With r2SCAN meta-GGA, we obtain for PbSnF6 in R-3 a volume of 13.5 Å³/atom.
Calculations on RaBaPt2P2 in P-3m1 with r2SCAN meta-GGA yield a volume of 24.8 Å³/atom.
Calculations on Tm2S3 in R-3c with r2SCAN meta-GGA yield a volume of 24.1 Å³/atom. Measurements on it find a volume of 24.11 Å³/atom (diffraction).
With r²SCAN+rVV10, we obtain for BaBe2N2 in I4/mcm a volume of 13.3 Å³/atom.
Calculations on TiOBr2 in C2 with r²SCAN+rVV10 yield a volume of 21.7 Å³/atom.
Calculations on TlAl2PS2 in P-4m2 with rev-vdW-DF2 yield a volume of 22.4 Å³/atom.
Calculations on Nd4CdS5F4 in P4/nmm with r2SCAN meta-GGA yield a volume of 18.9 Å³/atom.
With r2SCAN meta-GGA, we obtain for KNa2AlV2O8 in P-3m1 a volume of 12.6 Å³/atom.
Calculations on RhPb2 in I4/mcm with r²SCAN+rVV10 yield a volume of 21.8 Å³/atom. Experiment gives RhPb2 (I4/mcm) a volume of 21.64 Å³/atom (diffraction).
With r²SCAN+rVV10, we obtain for Cs2ZrCl6 in Fm-3m a volume of 30.5 Å³/atom. As measured, Cs2ZrCl6 (Fm-3m) has a volume of 31.50 Å³/atom (diffraction).
Calculations on pentaniobium trisilicide in I4/mcm with r2SCAN meta-GGA yield a volume of 16.0 Å³/atom. Experimentally, it has a volume of 15.91 Å³/atom (diffraction).
With r2SCAN meta-GGA, we obtain for Nb2HSe4 in P-6m2 a volume of 20.4 Å³/atom.
With r2SCAN meta-GGA, we obtain for BaAcAl6 in Pmm2 a volume of 25.2 Å³/atom.
Calculations on Sr3Rh8B6 in Fmmm with r2SCAN meta-GGA yield a volume of 14.0 Å³/atom. Experimentally, it has a volume of 13.92 Å³/atom (diffraction).
Calculations on CaNi2B2 in I4/mmm with r2SCAN meta-GGA yield a volume of 12.3 Å³/atom.
Calculations on cubic dysprosium dihydride with r2SCAN meta-GGA yield a volume of 11.6 Å³/atom. Experiment gives DyH2 (Fm-3m) a volume of 11.72 Å³/atom (diffraction).
Calculations on Mo9Ge in R-3m with r2SCAN meta-GGA yield a volume of 15.5 Å³/atom.
With vdW-DF-cx, we obtain for matlockite-type barium hydride chloride a volume of 22.4 Å³/atom. Experiment gives it a volume of 23.32 Å³/atom (diffraction).
Calculations on ThN2H2 in P-3m1 with r²SCAN+rVV10 yield a volume of 13.0 Å³/atom.
Calculations on uranyl peroxide in I4/mmm with r²SCAN+rVV10 yield a volume of 13.6 Å³/atom.
Calculations on Mg3Pd2Au2 in I4/mmm with r2SCAN meta-GGA yield a volume of 16.5 Å³/atom.
With BEEF-vdW, we obtain for tetragonal yttrium niobate in I41/a a volume of 12.8 Å³/atom. Measurements on YNbO4 (C2/c) find a volume of 12.22 Å³/atom (diffraction).
With r2SCAN meta-GGA, we obtain for ordered Ba0.5Sr0.5Al2 in Imm2 a volume of 26.3 Å³/atom.
Calculations on NiPtSi in P-62m with r2SCAN meta-GGA yield a volume of 12.6 Å³/atom.